## monoclinic TaNb2PO10 (space group Pm)
r²SCAN results
formation energy per atom: -2.63 eV/atom

## tetragonal Hf2Au (space group I4/mmm)
r²SCAN results
electronic DOS in a window of about ±0.2 eV centered on the Fermi energy: 0.308 states/eV per atom
average band velocity magnitude at EF: 5.511 10⁵ m/s

## monoclinic GaAl3O6 (space group Cm)
GGA-PBEsol results
CBM effective mass: 0.35 m0

## monoclinic GeAs2S2Te2 (space group Cm)
HSEsol results
calculated minimum direct band gap: 0.340 eV

## orthorhombic Ba2BiTaO6 (space group Amm2)
GGA-PBEsol results
calculated minimum direct band gap: 1.056 eV
expt.: Ba2BiTaO6 (R-3): band gap 3.2 eV (film, 40 nm, optical absorption)

## Nb8N5 (space group Cmmm)
GGA-PBE results
mean atomic volume: 12.8 Å³ per atom

## trigonal InGa7N8 (space group P3m1)
LAK results
calculated bandgap energy: 1.65 eV

## rhombohedral CaGa2 (space group R-3m)
GGA-PBEsol results
mean atomic volume: 24.0 Å³ per atom